When rock-salt NaCl (space group Fm-3m) is calculated with PET-OMat-S+D3(BJ) (machine-learned potential), the volume is 22 Å³ per atom. Experiment gives NaCl (Fm-3m) a volume of 21.99 Å³/atom (293 K, diffraction).

When TlSbO3 (space group R-3) is calculated with MACE-MPA-0 (machine-learned potential), the volume is 20 Å³ per atom. Experiment gives TlSbO3 (P6322) a volume of 17.40 Å³/atom (diffraction).

When ordered MnP0.5As0.5 (space group P-6m2) is calculated with LDA, the volume is 13 Å³ per atom.

When Zn2TeSe (space group P-4m2) (+0.5% biaxial strain in the (100) plane) is calculated with Stillinger-Weber (force field), the volume is 26 Å³ per atom.

When Si7C3 (space group R3m) (-0.75% (0001) biaxial strain) is calculated with BLYP, the volume is 15 Å³ per atom.

When TaVS5 (space group Pmm2) (external pressure of 3 GPa) is calculated with LDA, the volume is 19 Å³ per atom.

When TiSiO4 (space group P2) (+1.6% strain applied along the [010] axis) is calculated with GGA-PBEsol, the volume is 16 Å³ per atom.

We ran MACE-MPA-0 (machine-learned potential) on ordered Sr0.5Ca0.5Zr0.5Ti0.5O3 (space group P-421m) and found that its volume is 13 Å³ per atom.

We ran PBE+U on Gd6Ir6As17 (space group I-43m) and found that its volume is 21 Å³ per atom.

We ran GGA-PBEsol on SnSi5 (space group P3m1) and found that its volume is 22 Å³ per atom.

When CsCr3TaO9 (space group Pmn21) is calculated with PBE+U, the volume is 13 Å³ per atom.

We ran PBE+D3(BJ) on 2H-WSe2 (space group P63/mmc) (+2% uniaxial strain along [1-100]) and found that its volume is 20 Å³ per atom. Experimentally, unstrained WSe2 (P63/mmc) has a volume of 20.26 Å³/atom (diffraction).

When Sc4IrCuZn2 (space group R-3m) is calculated with r²SCAN, the volume is 18 Å³ per atom.

When ordered Mg0.75Zn0.25O (space group P3m1) is calculated with PET-MAD-S 1.6 (machine-learned potential), the volume is 12 Å³ per atom.

When zinc-blende CdTe (space group F-43m) (+2% biaxial strain in the (111) plane) is calculated with GGA-PBE, the volume is 37 Å³ per atom. Measurements on unstrained CdTe (F-43m) find a volume of 34.01 Å³/atom (diffraction).

We ran MACE-MPA-0 (machine-learned potential) on Zr3SnO8 (space group Pm-3m) and found that its volume is 11 Å³ per atom.